DFT results

formula  symmetry  case  theory  remark  calculated band gap [eV]  expt.
tetragonal RbCl2F(110)  P4/mmm, no. 123  t_film = 16.8 Å  hybrid DFT (HSE06)  -  4.20  -
BaFe2Se4  I4/m  (101) surface, 4.3 Å film  PBEsol+DMFT  not the ground state  0.00  -
orthorhombic TaV5W6  Immm, no. 71  -  DFT (r2SCAN)  -  0.00  -
monoclinic Cs2TeO2F4(010)  C2/m, no. 12  t_film = 6.3 Å  HSE12s  -  5.61  -
monoclinic Mn5Fe2  C2/c, no. 15  -  DFT (LDA)  -  0.00  -
Ba2Pt2Al  R-3m  (11-20) surface, 8.7 Å film  hybrid DFT (HSE06)  -  0.00  -
epsilon-Cu3Sn(001)  Pmmn, no. 59  t_film = 4.8 Å  HSEsol  -  0.00  bulk Cu3Sn (Cmcm): band gap 0 eV (metallic, no gap)
tetragonal TiTaCu  P4/nmm, no. 129  -  hybrid DFT (HSE06)  -  0.00  -